First-principles data

Compound; Symmetry; System; expt.; Functional; Remark; Result
InGa7Se8; P3m1; under biaxial strain of -4.5% in the (0001) plane; -; MACE-MPA-0+D3(BJ) (machine-learned potential); -; volume 23.6 A^3/atom
HfV3O8; P-4m2; -; -; DFT-PBE; -; "D(E) averaged from about 0.4 eV below to about 0.4 eV above EF 0.529 states/eV per atom; spin polarisation of the electronic states near the Fermi level 95.79 %"
fluorite-type CoSi2; Fm-3m; -; -; GFN1-xTB (tight binding); without LO-TO splitting; maximum zone-center phonon frequency (no LO-TO splitting) 336 1/cm
Zn2SiO4; I-42d; -; Zn2SiO4 (R-3): volume 12.52 Å³/atom (diffraction); DFT-PBEsol; -; volume 11.2 A^3/atom
hexagonal diamond Si; -; under biaxial strain of +1.2% in the (0001) plane; -; DFT-PBEsol; -; lowest ω_opt(Γ) (< 0 if imaginary) 94.56 1/cm
TlSe-type TlInSe2; -; -; -; DFT (LDA); -; lowest ω_opt(Γ) (< 0 if imaginary) 22.17 1/cm
cubic GeTiO3; -; -; -; DFT-PBE; -; K0 181 GPa
delta-TiN; -; under biaxial strain of +3% in the (110) plane; unstrained TiN (Fm-3m): volume 9.49 Å³/atom (diffraction); MEAM (force field); -; volume 9.9 A^3/atom
Hf2ZrNbO8; Pmm2; under biaxial strain of -0.8% in the (001) plane; -; DFT-PBE; doubtful; D(E) averaged from about 0.4 eV below to about 0.4 eV above EF 0.311 states/eV per atom
HgMnS2; P3m1; on the lattice of CdMnS2; -; DFT-PBEsol; -; net magnetization 1.25 μB/atom
Mn4Ga6Al7Ge4; F-43m; -; -; DFT-PBE; -; E_f -0.08 eV per atom
Na3As-type Na3Sb; -; +2% strain applied along the [1-100] axis; Na3Sb (hexagonal, P63/mmc): band gap 1.1 eV (n-type photocathode); DFT (LDA); -; calculated lowest direct band-gap energy E_dir 0.314 eV
GeSb2Se4; I-4m2; -; -; AM05; -; volume 25.5 A^3/atom
Y3AlIn2N6; P31m; -; -; WC; -; calculated lowest direct band-gap energy E_dir 0.927 eV
HfSi4C3Ge2; I-4m2; -3% strain applied along the [001] axis; -; PET-OMat-S (machine-learned potential); -; volume 15.3 A^3/atom
wurtzite InN; -; -; InN (F-43m): highest zone-centre phonon 457 cm⁻¹ (film, Raman scattering); PET-MAD-S 1.6 (machine-learned potential); without LO-TO splitting; maximum zone-center phonon frequency (no LO-TO splitting) 569 1/cm
MoNb2N3; P-3m1; -; -; DFT-PBE; -; D(E) averaged from about 0.4 eV below to about 0.4 eV above EF 0.609 states/eV per atom
GaAlP2; P3m1; -; -; DFT (LDA); -; "elastic constant C33 191.3 GPa; elastic constant C44 41.20 GPa; Poisson's ratio νH in the Hill approximation 0.259; estimated Vickers hardness (empirical correlation) 7.735 GPa; longitudinal sound velocity vl (polycrystalline) 6.892 km s⁻¹; vt (polycrystal) 3.931 km s⁻¹"
Ba2FeNbO6; I4/mmm; -; -; PET-OMat-S (machine-learned potential); -; relative energy vs. the P4/mmm ordering with 33% heteroatomic pairs -30.25 meV atom⁻¹
LuSiGeNbO8; I-4m2; -; -; SevenNet-l3i5 (machine-learned potential); -; E_f -2.60 eV per atom
MgFe3Se4; P-4m2; NM calculation; -; PW91; -; D(E) averaged from about 0.4 eV below to about 0.4 eV above EF 1.039 states/eV per atom
ZrTi2TaVN5; Imm2; -4.5% uniaxial strain along [001], other dimensions held; -; DFT (r2SCAN); -; net magnetization 0.17 μB/atom
GeSi2; P-3m1; +1% biaxial strain in the (0001) plane; -; GW (G0W0 from PBEsol); -; calculated lowest direct band-gap energy E_dir 1.467 eV
MgZn4SeTe4; Imm2; +1.2% uniaxial strain along [001]; -; PET-MAD-S 1.6+D3(BJ) (machine-learned potential); -; "energy relative to the unstrained structure 0.534 meV atom⁻¹; uniaxial stress (tension positive) 0.507 GPa"
PtNi3GeSi3; Pm; -; -; DFT (LDA); -; E_f -0.57 eV per atom
PtZrTiS6; -; sheet, +0.75% in-plane biaxial strain; -; DFT (r2SCAN); -; IP 6.54 eV
Cd4Se2STe; Pmm2; -; -; r2SCAN+D3(BJ); -; directional harmonic mean hole mass ⟨1/mh*⟩⁻¹ 0.257 m_e
rutile VO2; P42/mnm; +1.6% biaxial strain in the (100) plane; unstrained VO2 (P42/mnm): volume 9.77 Å³/atom (diffraction); SevenNet-0 (machine-learned potential); -; volume 10.4 A^3/atom
L12 LuAl3; -; -; -; MACE-MPA-0 (machine-learned potential); -; volume 18.5 A^3/atom
ilmenite-type ZnSiO3; R-3; +1.5% strain applied along the [1-100] axis; -; PBE0; -; calculated bandgap 6.15 eV
spinel MgTi2O4; -; under biaxial strain of +2% in the (001) plane; -; DFT-PBEsol; doubtful; volume 10.8 A^3/atom
Sn3SeTe2; P-3m1; -2.25% biaxial strain in the (0001) plane, other dimensions held; -; DFT-PBEsol; -; lowest ω_opt(Γ) (< 0 if imaginary) 55.82 1/cm